Computed values

Within DFT-PBEsol, kesterite-type Cu₂ZnSnS₄ (biaxial ε_∥ = -1.2%, (001) plane) (remark: without LO-TO splitting) is found to have an ω_max(Γ) of 344 cm⁻¹. In the lab, unstrained Cu2ZnSnS4 (I-4) shows a highest zone-centre phonon of 352 cm⁻¹ (single crystal, polarised Raman scattering).